Simulation summary

formula	symmetry	system	theory	volume [Å³/atom]	experiment
Li3RhO4	Cmmm	-2% biaxial strain in the (010) plane	GGA-PBEsol	8.5	-
InAl3Ga3P4Sb3	Cm	+3% biaxial strain in the (001) plane	GGA-PBEsol	25.1	-
low-pressure magnesium boron nitride	-	at 8 GPa	GGA-PBEsol	11.6	Mg3BN3 (P63/mmc) at ambient pressure: volume 12.46 Å³/atom (diffraction)
Pb3S2Se	C2/c	-1.6% biaxial strain in the (001) plane	DFT-LDA	25.6	-
Zn4SSe2Te	R3m	-	r²SCAN	23.3	-
famatinite InGa3As4	-	at 1.5 GPa	GGA-PBEsol	23.4	-
BaScZn	P4/mmm	-	PET-MAD-S 1.6 (machine-learned potential)	29.3	-
Cs2I5Cl	R-3m	-	GGA-PBEsol	43.4	-
W4GeSi7	P4mm	-	HSE	13.6	-
Pd9Cd2In	P-3m1	-	GGA-PBEsol	15.5	-
NaBeP	P4/nmm	-	LAK	15.4	-
LuTaS4	C2/c	-	HSE	21.0	-
fcc copper	-	-	r2SCAN+D3(BJ)	11.2	volume 11.50 Å³/atom (diffraction)
In3GaP3As	Amm2	+1% biaxial strain in the (001) plane	GGA-PBEsol	24.9	-
BaAl2O4	P6322	-	DFT-LDA	14.4	volume 14.88 Å³/atom (diffraction)
BaSrS2O8	R-3	-	HSE	14.9	-
Ga3Al5As4Bi4	R3m	-	GGA-PBEsol	27.1	-
silver indium diselenide (AgInSe2)	R-3m	-1.5% biaxial strain in the (11-20) plane	HSE	22.3	unstrained AgInSe2 (I-42d): volume 27.27 Å³/atom (diffraction)
Al3GaGeSb2Te	Cm	-	GGA-PBEsol	27.8	-
W3SiGe5	C2	-	GGA-PBEsol	14.7	-
KInSi2O6	C2/c	-	HSE	12.4	-
HgHCl	P1	-	optB88-vdW	22.3	-
In4Al2PAs5	P3m1	-	GGA-PBEsol	25.8	-
HfSn3Zr4C2	Fmmm	-	mBEEF	19.5	-